Computed values

We ran HSE06 on BeHg2Cd2S5 (Imm2) and found that its computed band gap is 1.44 eV. When TiMoAgAl (Pmmm, No. 47) is calculated with PBEsol, the volume is 15.3 Å³ per atom. We ran HSE06 on Ga2TeS (R3m, No. 160) and found that its computed band gap is 0.00 eV. When FrAgCu2Se2 (C2/m, No. 12) ((010) in-plane biaxial strain of +2%) is calculated with PBEsol (remark: without LO-TO splitting), the highest zone-center phonon is 332 cm⁻¹. We ran PBEsol on Zn3CdO2S2 (C2, No. 5) (remark: doubtful) and found that its mean electronic relative permittivity is 6.355 and its long-wavelength refractive index (mean over directions) is 2.521. We ran PBEsol on La2OCl (R-3m) and found that its elastic Debye temperature is 303.8 K. We ran HSE06 on Ba2Pd3Ga (Pmm2, No. 25) and found that its lowest optical phonon at the zone centre (negative if imaginary) is 48.05 cm⁻¹. We ran r2SCAN on MgHg2Zn3S6 (P3m1, No. 156) and found that its electron effective mass is 0.16 electron masses. We ran r2SCAN on HfTiO4 (I41md) and found that its lowest optical phonon at the zone centre (negative if imaginary) is 56.94 cm⁻¹. When CrMo4 (R-3m, No. 166) is calculated with HISS, the volume is 14.6 Å³ per atom. When KLi2F3 (Immm) is calculated with MS1, the formation energy is -2.89 eV per atom. We ran r2SCAN on Rb2NaIrO6 (Fm-3m, No. 225) and found that its lattice constant a is 8.440 Å, its density is 5.327 g/cm³ and its mean distance to the nearest neighbour is 2.133 Å. When SiAs (I4mm, No. 107) is calculated with PBEsol, the resistivity times mean free path, ρλ (in the basal plane) is 7.933 10⁻¹⁶ Ω m² and the resistivity times mean free path, ρλ (along c) is 55.08 10⁻¹⁶ Ω m². We ran r2SCAN on InAl2P3 (I-4m2) (+1% uniaxial strain along [001]) and found that its computed band gap is 1.84 eV. We ran r2SCAN on Li2TlAsO4 (I-42m, No. 121) and found that its static dielectric constant is 12.0. We ran HSE06 on RhNiAl2 (Pmma, No. 51) and found that its density of states within about 0.2 eV of the Fermi level is 0.316 states/eV per atom. When SnSiO3 (R-3, No. 148) is calculated with LDA (remark: doubtful: it relaxed to a cell whose proportions differ from the given one's by over 8%), the elastic constant C44 is 23.28 GPa, the Poisson's ratio (Hill average) is 0.196, the longitudinal speed of sound in a polycrystal is 4.872 km/s, the transverse speed of sound in a polycrystal is 2.996 km/s and the elastic Debye temperature is 419.7 K. When MoPt2-type WPt2 ((001) in-plane biaxial strain of +1%) is calculated with HSE12, the lowest optical phonon at the zone centre (negative if imaginary) is 110.4 cm⁻¹. We ran PBEsol on HfPdZn2 (P4/mmm, No. 123) and found that its volume is 15.9 Å³ per atom. We ran HSE06 on Ta5VC6 (P-3m1, No. 164) and found that its density of states within about 0.4 eV of the Fermi level is 0.284 states/eV per atom. We ran r2SCAN on VNi2 (Cmcm) (remark: without LO-TO splitting) and found that its highest zone-center phonon is 287 cm⁻¹. We ran HSE06+D3(BJ) on TiPb2S3Se3 (P3m1) and found that its computed smallest direct gap is 0.905 eV. When Cd3ZnSe3Te (Pm) is calculated with HISS, the computed smallest direct gap is 1.962 eV. When RuRh (P4/mmm, No. 123) is calculated with r2SCAN, the computed band gap is 0.00 eV. When 3R-WS2 (R3m, No. 160) (shear strain of +3.6% between the [11-20] and [1-100] directions) is calculated with r2SCAN+D3(BJ) (remark: without LO-TO splitting), the highest zone-center phonon is 439 cm⁻¹. In experiments on WS2 (P63/mmc), the highest zone-centre phonon is 438 cm⁻¹ (at 300 K, by infrared reflectance, on a pressed pellet). When LaPtSn3 (I4mm, No. 107) is calculated with rev-vdW-DF2, the volume is 26.9 Å³ per atom. We ran r2SCAN on Si13C (I-4m2, No. 119) and found that its volume is 18.6 Å³ per atom. When ZrGa2 (P6/mmm, No. 191) is calculated with SOGGA (remark: without LO-TO splitting), the highest zone-center phonon is 303 cm⁻¹. We ran SevenNet-l3i5+D3(BJ) (machine-learned potential) on BaGeAs2O8 (C2/m) (+0.5% biaxial strain in the (001) plane) and found that its energy relative to the unstrained cell is 0.363 meV/atom and its mean in-plane stress, positive in tension is 0.809 GPa. When MgZn2Se3 (P3m1, No. 156) is calculated with PET-MAD-S 1.6 (machine-learned potential), the bulk modulus is 55 GPa. When Ag2Ga2TeSe3 (C2, No. 5) (keeping the Ag2Al2TeSe3 lattice) is calculated with evGW0@r2SCAN, the computed band gap is 1.36 eV. When Sc6O (P-31m, No. 162) is calculated with LDA, the density of states within about 0.2 eV of the Fermi level is 1.431 states/eV per atom.